Computed values

Calculations on YOCl (R-3m) with r2SCAN yield a heat of formation of -3.44 eV atom⁻¹. As measured, YOCl (P4/nmm) has a formation enthalpy of -1020 kJ/mol, or -3.53 eV/atom (powder, 298 K, oxide melt drop solution calorimetry).

Calculations on parkerite-type Bi2Pd3Se2 with r2SCAN yield a degree of current spin polarization (negative when minority-spin dominated) of 0.0 %, a minimum plasma energy ħω_p over all directions of 2.94 eV, an ω_p (maximum over directions) of 3.88 eV, a product of bulk resistivity and electron mean free path of 26.4 10⁻¹⁶ Ω m², a ρλ figure of merit along the optimum axis of 21.6 10⁻¹⁶ Ω m² and a ρλ along the worst axis of 34.3 10⁻¹⁶ Ω m².

With r2SCAN+rVV10, we obtain for beta-Mg3As2 (P-3m1, no. 164) a ρ_calc of 3.52 g/cm3, an energy above the convex hull of competing phases of 20 meV/atom and an E_coh of 3.07 eV atom⁻¹. Experiment gives Mg3As2 (phase not stated) a density of 3.148 g/cm³ (298 K, cubic).

With r2SCAN with independent particles and HSE06's gap, at 589 nm, we obtain for ScRbS2 (R-3m, no. 166) a birefringence Δn at 589 nm for a photon energy below the direct gap of 0.161 and a refractive index n at 589 nm (below the direct band gap) of 2.36.

Calculations on AlNaK2As2 (Ibam, no. 72) with DD-RSH-CAM with spin-orbit coupling yield a calculated smallest vertical gap relative to the band gap E_g, both from DD-RSH-CAM of 0.15 eV.

With r2SCAN, we obtain for SnMg3 (P63/mmc, no. 194) a magnetization M of 0.00 Bohr magnetons per atom.

With r2SCAN, we obtain for PdNa2H2 (I4/mmm, no. 139) a line resistivity at 8 nm linewidth and 300 K (square cross-section, r2SCAN) of 67.9 μΩ cm.

Calculations on Sn6TaOF15 (Cc) with r2SCAN+rVV10 yield a heat of formation of -2.65 eV atom⁻¹.

Calculations on rutile GeO2 (P42/mnm) with r2SCAN yield a m*_DOS,e of 0.27 mₑ, a lightest principal electron mass of 0.23 mₑ, a largest principal value of the conduction-band effective mass tensor of 0.30 mₑ, a CB to CB+1 separation ΔE at the CBM k-point of 4.17 eV, a density of states effective mass of holes m_dh of 1.37 mₑ and a lowest hole effective mass in any crystal direction of 1.23 mₑ.

Calculations on MoW2Se4S2 (P3m1, no. 156) with r2SCAN+D4 yield a cell volume per atom of 21.6 Å3/atom.

With r2SCAN+D3, we obtain for SbBr3 (P63, no. 173) a ρ_calc of 4.18 g/cm3 and an energy above the convex hull of competing phases of 16 meV/atom. In experiments on SbBr3 (phase not stated), the density is 4.35 g/cm³ (298 K).

With r2SCAN, we obtain for Pt3Nb5 (Fmmm, no. 69) a calculated E_g of 0.00 eV.

With r2SCAN, we obtain for NiLi2N (P-3m1, no. 164) a cell volume per atom of 10.7 Å3/atom.

Calculations on Ga2Pt2Y (I4/mmm, no. 139) with r2SCAN yield a cell volume per atom of 18.6 Å3/atom.

Calculations on MgIn2Te4 (I-4) with r2SCAN+rVV10 yield a cell volume per atom of 35.2 Å3/atom.

Calculations on Y2NH2 (P-3m1) with optB86b-vdW yield a ρ_calc of 5.11 g/cm3, an energy above the convex hull of competing phases of 6 meV/atom and a density of states at the Fermi energy of 0.31 per eV per atom.